Calculations on 27R-carborundum with DFT (r2SCAN) (remark: without LO-TO splitting) yield a highest optical phonon frequency at Γ of 963 cm-1. Measurements on SiC (3-layer polytype, F-43m) find a highest zone-centre phonon of 795 cm⁻¹ (Raman).
With r²SCAN with the gap of HSE06, with independent particles, we obtain for ScHf2Ir2PtSnBiTe [Cm] an optical constant k of the film at 365 nm of 2.40 and a film refractive index at 365 nm of 4.06.
With hybrid DFT (HSE06), we obtain for Pt2SnO6 [Pm] a cell volume per atom of 12.7 Å³ per atom.
Calculations on OsBeSi [Fdd2] with DFT (r2SCAN) yield an energy above the lowest-energy combination of other phases of -111 meV per atom.
With r²SCAN+U, we obtain for GaMoO3 [R3m] a cell volume per atom of 11.2 Å³ per atom.
With r²SCAN+rVV10, we obtain for Tl2InGaTe4 [P42/mcm] a theoretical density of 7.22 g/cm3, an energy above the lowest-energy combination of other phases of 4 meV per atom and an atomisation energy per atom of 3.01 eV per atom.
With hybrid DFT (HSE06), we obtain for NaGa3SnP4 [P3m1] a magnetization M of 0.00 μB/atom.
With hybrid DFT (HSE06), we obtain for Tl2Pb2O3 [I213] a theoretical band gap Eg of 2.67 eV.
Calculations on LiBaYCd3Sb4 [P21/m] (temperature: 600, bands: hse06) with Boltzmann transport at a constant relaxation time (r²SCAN's bands fitted to HSE06's, with spin-orbit coupling) yield a S (undoped, T = 600 K) of 9 μV/K.
With DFT (r2SCAN), we obtain for GeBr2 (germanium(II) bromide) [R-3m] an enthalpy of formation of -0.55 eV per atom.
With Boltzmann equation in PET-MAD, on a structure that the potential relaxed and DFT didn't, we obtain for Cs2SnO3 [Cmce] (temperature: 300) an off-diagonal fraction κOD/κL at 300 K (phonon Boltzmann transport, MLFF) of 29.50 %, a 4-phonon scattering normalised by total scattering for heat-transporting modes at 300 K (phonon Boltzmann equation, MLFF) of 19.1 %, a κ-weighted median phonon MFP (MLIP, BTE, 300 K) of 5.4 nm, an a-axis lattice thermal conductivity at 300 K (BTE, machine-learned potential) of 1.04 W/m-K, a BTE-calculated LTC along the b axis at 300 K using a machine-learning force field (MLFF) of 0.51 W/m-K and a κph ∥ c (300 K, BTE, ML potential) of 0.64 W/m-K.
With DFT (r2SCAN), we obtain for B5CN4 [I-4m2] a theoretical density of 3.35 g/cm3, an energy above the lowest-energy combination of other phases of 164 meV per atom, an atomisation energy per atom of 6.73 eV per atom and a density of states at the Fermi level of 0.05 per eV per atom.